Calculated properties

- Ca3GaN (space group Pm-3m): r2SCAN volume 22.9 Å³/atom
- HgY (space group Pm-3m, cubic): r2SCAN volume 25.4 Å³/atom [experiment: volume = 24.92 Å³/atom (diffraction)]
- CrH6Na2Rb (space group Pnnm, orthorhombic): r2SCAN volume 13.5 Å³/atom
- GaTi3 (space group Pmmn, orthorhombic): r2SCAN volume 16.3 Å³/atom [experiment: GaTi3 (P63/mmc): volume = 16.54 Å³/atom (diffraction)]
- Rb3LiMn2Br8 (space group P-3m1): r²SCAN+U+rVV10 volume 33.4 Å³/atom
- Ga2Mg6Zn (space group Immm, orthorhombic): r2SCAN volume 22.3 Å³/atom
- O3SiYb (space group Pm-3m, cubic): r2SCAN volume 9.4 Å³/atom
- CoFeLa2Si2 (space group P-4m2, tetragonal): r2SCAN volume 20.2 Å³/atom
- CoO3RbYb (space group Cmcm, orthorhombic): r²SCAN+U volume 16.6 Å³/atom
- Au2Pd3Pt2 (space group P-1, triclinic): r2SCAN volume 15.7 Å³/atom
- C5H7O2Tl (space group Iba2, orthorhombic): r²SCAN+rVV10 volume 9.9 Å³/atom [experiment: volume = 10.48 Å³/atom (223 K, diffraction)]
- Ag2AlPd2Sr (space group Cmmm, orthorhombic): r2SCAN volume 19.4 Å³/atom
- CuGa4PdSc2 (space group Amm2, orthorhombic): r2SCAN volume 16.3 Å³/atom
- CaYbBr4 (space group C2/m): r²SCAN+rVV10 volume 31.8 Å³/atom
- GdBi2AuO6 (space group P2/m): r2SCAN volume 15.1 Å³/atom
- GeLa4Rh (space group P2_1/m, monoclinic): r2SCAN volume 30.7 Å³/atom
- BaO6V2 (space group C2/m, monoclinic): r2SCAN volume 13.7 Å³/atom
- SrAgGaF6 (space group P-31c): r2SCAN volume 14.6 Å³/atom
- AlPdSrZn2 (space group Imm2, orthorhombic): r2SCAN volume 20.2 Å³/atom
- EuF10K5Li2 (space group Pnma, orthorhombic): r2SCAN volume 14.9 Å³/atom [experiment: volume = 15.18 Å³/atom (295 K, diffraction)]
- TaVMoRu (space group P4mm): r2SCAN volume 15.1 Å³/atom
- Au6Ba12Sb (space group Im-3, cubic): r2SCAN volume 40.8 Å³/atom
- Ag2CuSc3 (space group P4/mmm, tetragonal): r2SCAN volume 18.9 Å³/atom
- CeAuAsO (space group P4/nmm): r2SCAN volume 17.8 Å³/atom
- FeCo7 (space group Im-3m): r2SCAN volume 11.1 Å³/atom
- alpha-Na2PtO3 (space group C2/c): r2SCAN volume 11.2 Å³/atom [experiment: volume = 11.23 Å³/atom (diffraction)]
- C18H13NO2 (space group P-1, triclinic): r²SCAN+rVV10 volume 9.3 Å³/atom
- BiCoTi (space group F-43m, cubic): r2SCAN volume 17.9 Å³/atom
- Ca2NiPd4As3 (space group P-4m2): r2SCAN volume 18.4 Å³/atom
- HfNa2Te3 (space group C2/m, monoclinic): r²SCAN+rVV10 volume 29.2 Å³/atom
- CMgNi3 (space group Pm-3m, cubic): r2SCAN volume 10.8 Å³/atom
- ordered Cs1.5Rb0.5OsO4 (space group P-3m1, trigonal): r2SCAN volume 22.4 Å³/atom